Simulation summary

crystal & symmetry & case & theory & remark & result & expt. \\
\hline
ZrS₂ & P3̄m1 & - & vdW-DF-cx & - & computed bandgap 0.60 eV & band gap 1.68 eV (1T octahedral layered) \\
Mn₂FeTe₃ & R3̄c & +3% biaxial strain parallel to (0001) & PBEsol & doubtful & magnetization M 1.47 μB/atom & - \\
Pt₃PdGeSi₃ & Pm & - & r2SCAN & - & ΔEf -0.60 eV/atom & - \\
GaN & P-6m2 & - & revTPSS & - & density of states within about 0.2 eV of the Fermi energy 0.244 states/eV per atom; Fermi velocity averaged over the Fermi surface 5.111 10⁵ m/s; relative energy vs. the wurtzite polymorph 845.2 meV atom⁻¹ & - \\
GdCuSn & P63mc & +1% uniaxial strain along [1-100] & MACE-MPA-0 (machine-learned potential) & - & mean atomic volume 22.4 Å^3/atom & - \\
ZrSiC₂ & Cm & - & LAK & - & computed smallest valence-to-conduction band gap at the same k-point 0.869 eV & - \\
LiLaVAs₂ & Pmmm & +1.2% biaxial strain parallel to (100) & rSCAN & - & magnetization M 0.49 μB/atom & - \\
B₂AlN₃ & R3 & - & HSE03 & - & computed bandgap 6.02 eV & - \\
ZrSi₃Ge₄ & P3m1 & - & PBE & doubtful: the gap is so narrow that the bands may be crossed or inverted & computed bandgap 0.10 eV & - \\
Sn4SSe3 & Cm & - & rVV10 & doubtful: the k-mesh, or the interpolation on it, may be too coarse & ρ_calc 5.545 g/cm^3; mean nearest-neighbor separation 2.916 Å; cell length a 8.539 Å; unit-cell parameter b 8.507 Å; c lattice constant 12.98 Å; ∠(a, c) of the conventional cell 109.2 ° & - \\
half-Heusler TiCoSb & - & +2.4% biaxial strain parallel to (111) & PBE & - & mean atomic volume 17.5 Å^3/atom & - \\
Cd₂SeTe & P4̄m2 & - & PET-MAD-S 1.6 (machine-learned potential) & - & mean atomic volume 32.0 Å^3/atom & - \\
CaGe₂ & P3̄m1 & - & PBE+D3(BJ) & doubtful: it includes the strain energy of another functional's geometry & energy relative to the R3̄m phase 10.19 meV atom⁻¹ & - \\
TaW₄Mo₃ & Cmmm & +1% strain applied along the [010] axis & EAM (force field) & - & total energy per atom referenced to zero strain 1.714 meV atom⁻¹; uniaxial stress σ (positive in tension) 3.435 GPa & - \\
LiBiSn₂O₆ & R3 & at p = 2 GPa & PBEsol & - & hole eff. mass (directional harmonic avg.) 1.640 m0 & - \\
vacancy-ordered double perovskite Cs2PtCl6 & Fm-3m & - & GW (G₀W₀@PBE) & - & computed smallest valence-to-conduction band gap at the same k-point 4.369 eV & optical gap 2.16 eV (powder) \\